Computed values

Experiment gives unstrained SiC (6-layer polytype, P63mc) a volume of 10.36 Å³/atom (diffraction). EDIP (force field) gives 6H-SiC in P63mc (-1.2% isotropic strain within the (11-20) plane) a volume of 10.2 Å³ per atom.